Formula, Symmetry, Case, Functional, Remark, Result, experiment
MnGe3SSe3, "R3m, No. 160", -, r²SCAN, -, net magnetic moment μ 0.6 Bohr magnetons per atom, -
YSi2 (yttrium disilicide), "P6/mmm, No. 191", ε_biax = +2% in the (0001) plane, PET-OMAD-S (machine-learned potential), -, lowest q = 0 optical phonon frequency ν_opt (minus sign if imaginary) 167.7 cm⁻¹, -
LaScAl2O6, "I-42m, No. 121", -, r²SCAN, -, volume per atom 10 Å3/atom, -
AlGaZnO4, "R3m, No. 160", -, CHGNet 0.3.0 (machine-learned potential), -, lowest q = 0 optical phonon frequency ν_opt (minus sign if imaginary) 99.01 cm⁻¹, -
fluorite-type CoSi2, Fm-3m, -, LDA, -, density of states within about 0.2 eV of the Fermi energy 0.330 states/eV per atom; mean Fermi velocity ⟨v_F⟩ 7.759 10⁵ m/s, -
ThCoPb, "P-62m, No. 189", -, r²SCAN, -, density of states within about 0.2 eV of the Fermi energy 0.312 states/eV per atom, -
ScBi2FeO6, R3, -, SevenNet-0 (machine-learned potential), -, lowest q = 0 optical phonon frequency ν_opt (minus sign if imaginary) 74.81 cm⁻¹, -
InGaO3, "R3m, No. 160", -, PBEsol, without LO-TO splitting, ω_max(Γ) 613 cm⁻¹, -
YSc2N3, "P-3m1, No. 164", -1% [0001] uniaxial strain, r²SCAN, without LO-TO splitting, ω_max(Γ) 638 cm⁻¹, -
anatase TiO2, I41/amd, -, PBEsol, -, polycrystalline shear wave velocity 3.859 km s⁻¹; Θ_D (elastic) 576.0 K, "TiO2 (phase not stated): transverse speed of sound 5.15 km/s (isotropic average), Debye temperature 758 K (approximate)"
Cu4GaTaO8, "I-4m2, No. 119", -, r²SCAN, -, volume per atom 11 Å3/atom, -
Hf4CrN5, I4/m, -, PBEsol, -, net magnetic moment μ 0.2 Bohr magnetons per atom, -
GaYO3, "P3m1, No. 156", -, WC, -, electron band mass 0.27 m0, -
wurtzite MgTe, P63mc, -1.5% biaxial strain in the (10-10) plane, GW (G₀W₀@PBEsol), -, calculated E_g (direct) 3.496 eV, "unstrained MgTe (β, wurtzite, P63mc): band gap 3.49 eV (direct)"
HfVCrN3, "P3m1, No. 156", external pressure of 4.5 GPa, PBE, doubtful: the cell's symmetry or starting geometry may have kept it from a lower structure, a-axis lattice constant 3.054 Å; cell length c 7.169 Å; mass density 9.277 g cm⁻³; mean NN distance 2.098 Å; avg. NN distance at the Cr site (6 neighbors) 2.088 Å, -
LiPt2Sn, P63/mmc, -0.75% biaxial strain in the (0001) plane, r²SCAN, -, a-axis lattice constant 4.432 Å; cell length c 8.243 Å; mass density 12.22 g cm⁻³; mean NN distance 2.686 Å; shortest center-to-vertex distance in the Li coordination polyhedron 2.775 Å; maximum distance from Li to its first-shell neighbors 3.285 Å, -
HfGeO4, Cmmm, on the lattice of HfSiO4, HSE06@PBE, -, calculated band gap 3.8 eV, -
Ca2H3PO6, "P-62m, No. 189", +3.6% [0001] uniaxial strain, LDA, -, volume per atom 10 Å3/atom, -
Zn3SSeTe, "Imm2, No. 44", -, Stillinger-Weber (force field), -, bulk modulus B 86 GPa, -
Mn2BiAs, "P-6m2, No. 187", -, LDA, -, density of states within about 0.2 eV of the Fermi energy 0.572 states/eV per atom; mean Fermi velocity ⟨v_F⟩ 3.918 10⁵ m/s; spin polarization near E_F 4.44 %; largest on-site spin moment 3.328 μ_B, -
Ta2MoN3, P-6, -, PET-OMat-S (machine-learned potential), -, polycrystalline shear modulus in the Voigt-Reuss-Hill approximation 144.3 GPa; Young's modulus (Voigt–Reuss–Hill average) 374.1 GPa; single-crystal elastic constant C11 471.3 GPa; single-crystal elastic constant C12 246.3 GPa; single-crystal elastic constant C13 183.6 GPa; single-crystal elastic constant C33 590.8 GPa, -
CdCr2Te4, "Fd-3m, No. 227", -, r²SCAN, doubtful: it includes the strain energy of another functional's geometry, E_f -0.5 eV per atom, -
C14 HfFe2, "P63/mmc, No. 194", external pressure of 15 GPa, r²SCAN, -, density of states within about 0.4 eV of the Fermi energy 0.515 states/eV per atom; spin polarization near E_F -2.90 %; largest on-site spin moment 2.233 μ_B, -
MoTe2 (molybdenum ditelluride), "Pa-3, No. 205", -, rev-vdW-DF2, -, E_f 0.1 eV per atom, "MoTe2 (P21/m): formation enthalpy -84 kJ/mol (powder, 298.15 K, quoted from O'Hare and Hope)"
cubic perovskite cesium thallium trichloride, "Fm-3m, No. 225", +3% [111] uniaxial strain, LDA, -, hole effective mass (harmonic mean over directions) 0.494 m0; ΔE vs. the undeformed cell 0.366 meV/atom; tension-positive uniaxial stress 0.068 GPa, -
IrSb3, Im-3, -1.6% uniaxial strain along [111], PBEsol, -, calculated E_g (direct) 0.168 eV, -
LaNbO4 (lanthanum niobate), "Cmmm, No. 65", at the lattice parameters of YNbO4, PBE, -, hole effective mass (harmonic mean over directions) 1.186 m0, -
marcasite-type iron diphosphide, "Pnnm, No. 58", "+4.5% (001) biaxial strain, out-of-plane dimension fixed", PBEsol, -, lowest q = 0 optical phonon frequency ν_opt (minus sign if imaginary) 195.3 cm⁻¹, -
Pb3ZrSn2O9, Cmmm, on the lattice of Pb3ZrTi2O9, r²SCAN, -, mean NN distance 2.150 Å; avg. NN distance at the Sn site (6 neighbors) 2.002 Å, -
WSe3 (tungsten triselenide), "P4/ncc, No. 130", -, r²SCAN, -, a-axis lattice constant 6.193 Å; cell length c 12.54 Å; mass density 5.813 g cm⁻³; mean NN distance 2.350 Å; minimum pair distance r_min around W sites 2.240 Å, -
hexagonal gallium(II) sulfide, -, ε_biax = -0.75% in the (0001) plane, LDA, -, lowest q = 0 optical phonon frequency ν_opt (minus sign if imaginary) 13.67 cm⁻¹, -
BaSrRu2O6, "Fm-3m, No. 225", -, MACE-MPA-0 (machine-learned potential), -, polycrystalline P-wave velocity 6.074 km s⁻¹; polycrystalline shear wave velocity 3.023 km s⁻¹; Θ_D (elastic) 429.3 K, -